First-principles data

formula	space group	case	theory	remark	result	observed
CSe2	P-3m1	-	vdW-DF-C09	doubtful: it includes the strain energy of another functional's geometry	heat of formation 1.32 eV/atom	-
C6H6IP	P21/m	-	r2SCAN+D3(BJ)	-	volume 13.4 Å^3/atom	-
Mn2FeCo intermetallic	Amm2	(001)-plane biaxial strain: +1%	r2SCAN	-	distance from cobalt to the furthest atom in its first coordination sphere 2.494 Å; ε⊥ (normal to the (001) plane) -0.739 %	-
Ba1 Br1 Sb1 Sr1	R3m	-	PBEsol+D3(BJ)	-	volume 35.7 Å^3/atom	-
AlMo8 intermetallic	I4/mmm	-	PET-OMat-S (machine-learned potential)	-	frequency of the lowest Γ-point optical mode (negative values denote imaginary frequencies) 138.2 cm⁻¹	-
Al7 In1 N2 Sb6	Pmm2	-	PBEsol	-	calculated E_gap 0.00 eV	-
Sc3InAlN5 (scandium indium aluminum nitride)	R3m	(10-10)-plane biaxial strain: -0.75%	LAK	-	calculated E_gap 1.49 eV	-
Ge1 Ni2 Si3 Ti4	Amm2	-	PBEsol	-	electronic DOS in a window of about ±0.2 eV centered on the Fermi energy 0.596 states/eV per atom	-
Nb2MoRu intermetallic	P4/mmm	-	PBEsol	doubtful	average Fermi velocity 3.734 10⁵ m/s	-
RhPt6Ag3 intermetallic	P3m1	-	TM	-	net magnetization 0.07 μ_B/atom	-
MgPt4PdSb (magnesium platinum palladium antimonide)	P4/mmm	-	MACE-MPA-0 (machine-learned potential)	without LO-TO splitting	top zone-centre optical mode 252 cm⁻¹	-
chalcopyrite silver indium selenide	-	-	LAK	-	volume 29.8 Å^3/atom	volume 27.00 Å³/atom (diffraction)